First-principles data

Calculations on Hg2SSe [P-4m2] (+1% uniaxial strain along [001]) with Stillinger-Weber (force field) yield a volume of 26.6 Å³/atom.
In experiments on KNbO3 (P4mm), the volume is 12.98 Å³/atom (diffraction). Calculations on rhombohedral perovskite KNbO$_3$ with SevenNet-0+D3(BJ) (machine-learned potential) yield a volume of 13.3 Å³/atom.